First-principles data

PET-OMat-S+D3(BJ) (machine-learned potential) run on WMo3S8 (space group Imm2), -1.5% uniaxial strain along [100] finished: elastic strain energy = 2.595 meV atom⁻¹, uniaxial tensile stress (negative in compression) = -3.228 GPa
SevenNet-0 (machine-learned potential) run on MgSc2N2F2 (space group No. 216) finished: formation energy from the elements = -2.3 eV per atom
DFT (PBEsol) run on Al3FeCo2Ni2 (space group No. 107) finished: near-Fermi-level density of states (DOS, window half-width ≈ 0.2 eV) = 0.574 states/eV per atom, spin polarisation of the electronic states near the Fermi level = -23.44 %, maximum atom-resolved spin moment = 2.762 μ_B
DFT (r2SCAN) run on Cs2MnNiF6 (space group No. 160) finished: maximum atom-resolved spin moment = 4.600 μ_B
DFT (r2SCAN) run on ordered Ta0.5Nb0.5C (space group No. 12) finished: near-Fermi-level density of states (DOS, window half-width ≈ 0.2 eV) = 0.340 states/eV per atom
DFT (LDA) run on 1T-SnS2, biaxially strained by +2% in the (0001) plane finished: computed E_gap = 0.8 eV [measured: unstrained SnS2 (P-3m1): band gap = 2.28 eV (single crystal, 300 K, indirect, XPS and IPES)]
PET-OMat-S (machine-learned potential) run on In2ZnF4 (space group No. 139) finished: volume = 18 Å^3/atom
HSE06@PBE run on ordered CdS0.5Se0.5 (space group No. 115), +3% biaxial strain in (001), no Poisson relaxation finished: computed min. direct gap = 1.479 eV
GFN1-xTB (tight binding) run on In4GaP3As2 (space group No. 160) finished: lowest q = 0 optical phonon frequency ν_opt (minus sign if imaginary) = 23.55 1/cm
DFT (LDA) run on ordered Si0.5Sn0.5 (space group No. 186) (remark: doubtful: it includes the strain energy of another functional's geometry) finished: relative energy vs. the R-3m polymorph = -66.43 meV atom⁻¹
DFT (PBEsol) run on Ti2Mo2CN (space group Imm2), -1.6% biaxial strain in the (100) plane finished: cell length a = 4.219 Å, lattice parameter b = 4.134 Å, lattice parameter c = 8.233 Å, calculated density = 7.255 g/cm3, average nearest-neighbour interatomic distance = 2.016 Å, minimum first-shell coordination distance d_min of N = 1.976 Å
HSEsol run on YScGa6N8 (space group No. 12) finished: computed E_gap = 0.9 eV
DFT (PBEsol) run on K2SnGeO4 (space group C2) finished: lowest q = 0 optical phonon frequency ν_opt (minus sign if imaginary) = 43.49 1/cm, average high-frequency dielectric constant = 3.940, n_avg (long-wavelength limit, mean over directions) = 1.985
DFT (r2SCAN) run on HfSnO4 (space group No. 30) (remark: doubtful: it includes the strain energy of another functional's geometry) finished: formation energy from the elements = -2.9 eV per atom
DFT (r2SCAN) run on Sc2InGaN4 (space group No. 69) (remark: doubtful: it includes the strain energy of another functional's geometry) finished: formation energy from the elements = -1.1 eV per atom
PET-OMat-S (machine-learned potential) run on TaSiC2 (space group No. 156), P3m1 configuration, 12% heteroatomic pairs finished: formation energy from the elements = -0.1 eV per atom
PET-OMat-S+D3(BJ) (machine-learned potential) run on InSb3Se2Te4 (space group No. 8) finished: formation energy from the elements = -0.2 eV per atom
DFT (r2SCAN) run on BaPbZr2O6 (space group No. 25) finished: formation energy from the elements = -3.1 eV per atom
r2SCAN+D3(BJ) run on ordered Sb2Se0.5Te2.5 (space group No. 1), biaxially strained by +2% in the (100) plane finished: elastic strain energy = 4.352 meV atom⁻¹, half-trace of the in-plane stress tensor (compression negative) = 1.069 GPa
DFT (PBEsol) run on TaOs2Al (space group No. 225) finished: calculated density = 16.65 g/cm3, average nearest-neighbour interatomic distance = 2.671 Å, cell length a = 6.169 Å, mean distance between the tantalum site and the 8 closest atoms = 2.671 Å
DFT (PBE) run on ZrGe2O6 (space group C222), on the lattice of TiGe2O6 (remark: doubtful) finished: hole effective mass mh* harmonically averaged over directions = 2.538 m_e
DFT (PBEsol) run on rock-salt SnTe (space group Fm-3m) finished: volume = 31 Å^3/atom [measured: volume = 31.55 Å³/atom (diffraction)]
GW (G₀W₀@PBE) run on Sr2TiSnO6 (space group No. 123) finished: computed E_gap = 4.6 eV
DFT (PBEsol) run on NbMnN (space group I41md), -1% biaxial strain in the (001) plane finished: volume = 11 Å^3/atom
hybrid DFT (HSE06) run on ordered InP0.5As0.5 (space group No. 115) finished: computed E_gap = 1.2 eV
hybrid DFT (HSE06) run on Sn2Sb2Se5 (space group No. 8) finished: computed E_gap = 0.0 eV
mBJ run on HfTeO4 (space group No. 65) (remark: doubtful) finished: effective mass of electrons = 0.54 m_e
PBE+D3(BJ) run on ordered Ta1.5Nb1.5Br8 (space group No. 8), +1% biaxial strain in (001), no Poisson relaxation (remark: doubtful: the gap is so narrow that the bands may be crossed or inverted) finished: computed E_gap = 0.1 eV
DFT (r2SCAN) run on MgMnSe2 (space group No. 115), P = 1 GPa finished: volume = 25 Å^3/atom
CHGNet 0.3.0 (machine-learned potential) run on CuPt-ordered In0.5Ga0.5Sb (space group No. 160) finished: volume = 33 Å^3/atom
DFT (PBEsol) run on TaNbN2 (space group Imm2) finished: formation energy from the elements = -1.6 eV per atom
PET-OMat-S (machine-learned potential) run on KTlTeF6 (space group No. 131), P = 3 GPa finished: volume = 17 Å^3/atom